Calculated properties

Formula; Space group; System; Functional; Remark; Result; measured
V2GeSi3; C2; -; PET-OMat-S (machine-learned potential); -; bulk modulus K 163 GPa; -
AlBNAs; P-6m2; at 4.5 GPa; PBE+D3(BJ); -; (V − V_0)/V_0 -9.716 %; -
FeTe2; P63/mmc; -; SCAN; -; "density of states at the Fermi level 0.362 states/eV per atom; electron spin polarization in an energy window around E_F 50.64 %; largest local magnetic moment (spin contribution) 2.485 μ_B"; -
cubic perovskite CaSnO3; Pm-3m; -; GGA-PBE; -; lowest zone-center optical phonon frequency (negative if imaginary) -138.4 cm⁻¹; -
ZrTiN2; C2/m; -; r²SCAN; -; electronic DOS in a window of about ±0.4 eV centered on the Fermi energy 0.392 states/eV per atom; -
Mo2ZrN3; P-6m2; -; r²SCAN; -; electronic DOS in a window of about ±0.4 eV centered on the Fermi energy 0.494 states/eV per atom; -
TaVN2; Imm2; -; MACE-MPA-0 (machine-learned potential); -; "polycrystalline shear modulus in the Voigt-Reuss-Hill approximation 123.6 GPa; Hill-averaged Young's modulus 328.4 GPa; Poisson's ratio (Voigt–Reuss–Hill average) 0.329; aggregate compressional wave velocity V_P 6.675 km/s; transverse elastic wave velocity in the polycrystal 3.370 km/s; Θ_D (elastic) 523.6 K"; -
WTiN2; P-3m1; -; SevenNet-0 (machine-learned potential); -; enthalpy of formation -1.00 eV/atom; -
PbTe; P63/mmc; -; GGA-PBE; without LO-TO splitting; ω_max(Γ) 103 cm⁻¹; PbTe (rocksalt, Fm-3m): highest zone-centre phonon = 25.81 cm⁻¹ (single crystal, 100 K, inelastic neutron scattering)
GaVO2Se2; P-6m2; -; PBE+D3(BJ); -; "density ρ 5.746 g/cm³; mean nearest-neighbor separation 2.377 Å; unit-cell edge length a 2.786 Å; length of lattice vector c 13.36 Å; mean Ga-site bond distance (CN = 6) 2.786 Å"; -
HfTa; P4/mmm; on the lattice of NbTa; PW91; -; electronic DOS in a window of about ±0.2 eV centered on the Fermi energy 1.357 states/eV per atom; -
MoCo2; Fd-3m; -; GGA-PBEsol; -; "electronic DOS in a window of about ±0.2 eV centered on the Fermi energy 1.683 states/eV per atom; electron spin polarization in an energy window around E_F -18.81 %; largest local magnetic moment (spin contribution) 0.555 μ_B"; -
SnPbBr4; P2/m; -; PBE0; -; theoretical bandgap energy 3.48 eV; -
beta-Zn2V2O7; -; -3.6% uniaxial strain along [100]; r²SCAN; -; "maximum distance from V to its first-shell neighbors 1.769 Å; average transverse strain 1.276 %"; -
Ni8Ge3Si5; Pm; -2.25% biaxial strain in the (001) plane; r²SCAN; -; V/N 12.1 Å3/atom; -
SnSiO4; I41/amd; -; GGA-PBEsol; -; V/N 10.7 Å3/atom; -